Simulation summary

DFT-r2SCAN run on Be2Cd3STe4 in #44, at p = 2 GPa finished: calculated smallest direct gap = 1.548 eV
DFT-HSE06 run on ZnTe in #181, biaxially strained by -1.2% in the (11-20) plane finished: calculated smallest direct gap = 1.267 eV, energy relative to the unstrained cell = 2.431 meV/atom, mean in-plane stress, positive in tension = -1.256 GPa; vs lab value: unstrained ZnTe (sphalerite, F-43m): band gap = 2.2 eV
evGW0@r2SCAN run on Ca2Y4SO7 in #160 finished: calculated smallest direct gap = 5.749 eV
DFT-HSE06 run on In3AlSb4 in #115 finished: calculated smallest direct gap = 0.749 eV
SG4 run on SnSTe in #24 finished: calculated smallest direct gap = 0.553 eV
DFT-HSE06 run on CaZrF6 in #12, keeping the CaTiF6 lattice finished: calculated smallest direct gap = 9.474 eV
DD-RSH-CAM+SOC run on Lu4Cu4O4SSe3 in #99, keeping the La4Cu4O4SSe3 lattice finished: calculated smallest direct gap = 2.065 eV
DFT-r2SCAN run on CsScSe2 in #164 finished: calculated smallest direct gap = 1.980 eV
evGW@r2SCAN run on GaCl3 in #2, at p = 1.5 GPa finished: calculated smallest direct gap = 7.525 eV
HLE16 run on CdGaAsSe in #160 finished: calculated smallest direct gap = 0.712 eV
DD-r2SCANH+SOC run on TaPO5 in #129 finished: calculated smallest direct gap = 7.235 eV
HSEsol run on rock salt NaF in #225, biaxially strained by +3% in the (111) plane finished: calculated smallest direct gap = 8.243 eV; vs lab value: unstrained NaF (Fm-3m): band gap = 11.5 eV (approximate value)
rSCAN run on Li2GeSe3 in Imm2, +2% biaxial strain in the (001) plane finished: calculated smallest direct gap = 0.951 eV
M06-2X run on GaAlO3 in #160, at p = 0.5 GPa finished: calculated smallest direct gap = 7.433 eV; vs lab value: GaAlO3 (alloy, R-3c): band gap = 6.45 eV (film, XPS energy-loss onset)
DFT (LDA) run on Ga2Al2PAs3 in #160, keeping the In2Al2PAs3 lattice finished: calculated smallest direct gap = 0.451 eV
DFT-HSE06 run on CaGeO3 perovskite in Pnma, -0.75% biaxial strain in the (100) plane finished: calculated smallest direct gap = 4.147 eV
DFT-HSE06 run on Cs2Rb2BeAsP in #160, biaxially strained by +2.25% in the (0001) plane finished: calculated smallest direct gap = 1.520 eV
DFT-PBEsol run on ZrSi2C3 in #44, under uniaxial strain of -1.5% in the [010] direction finished: calculated smallest direct gap = 0.351 eV
DFT-HSE06 run on Sn5SSe3Te in #160, under uniaxial strain of -0.75% in the [0001] direction (remark: doubtful: the k-points may have missed a band edge, or a crossing of bands) finished: calculated smallest direct gap = 0.337 eV
DFT-PBEsol run on CsScS2 in R-3m finished: calculated smallest direct gap = 2.275 eV
DFT-HSE06 run on AlGaSb2O8 in #3, biaxially strained by +0.5% in the (001) plane finished: calculated smallest direct gap = 3.670 eV
DFT-HSE06 run on CdPb2Se3 in P-3m1, on the lattice of MgPb2Se3 finished: calculated smallest direct gap = 1.012 eV
DFT-HSE06 run on Ga2AlAs3 in #186 finished: calculated smallest direct gap = 1.598 eV
mBJ run on Mg3ZnO4 in #12, biaxially strained by -0.8% in the (010) plane finished: calculated smallest direct gap = 5.658 eV
sX-LDA run on Zn2In2O5 in #160 finished: calculated smallest direct gap = 2.450 eV
SCAN0 run on ZrTiO4 in #26 finished: calculated smallest direct gap = 5.808 eV; vs lab value: ZrTiO4 (alloy, Pbcn): band gap = 3.65 eV (diffuse reflectance at room temperature)
DFT-HSE06 run on AgYO2 in #194, keeping the KYO2 lattice finished: calculated smallest direct gap = 2.639 eV
DFT-HSE06 run on BeZnGe2As4 in #82, strained +4.5% in shear between [100] and [001] finished: calculated smallest direct gap = 1.349 eV, energy relative to the unstrained cell = 8.461 meV/atom, shear stress = 2.842 GPa
DSH run on Al3Y2GaN6 in #187 finished: calculated smallest direct gap = 2.907 eV
DFT-HSE06 run on ceria (CeO2) in Fm-3m, -3% biaxial strain in the (110) plane finished: calculated smallest direct gap = 3.735 eV; vs lab value: unstrained CeO2 (fluorite, Fm-3m): smallest direct gap = 3.37 eV (powder, diffuse reflectance)
optB86b-vdW run on SrCu2O2 in #141, under uniaxial strain of +2% in the [001] direction finished: calculated smallest direct gap = 1.784 eV; vs lab value: unstrained SrCu2O2 (tetragonal, I41/amd): optical gap = 3.3 eV (direct, approximate)
DFT-HSE06 run on GaNbO4 in #12, under biaxial strain of +1.5% in the (001) plane, other dimensions fixed finished: calculated smallest direct gap = 5.297 eV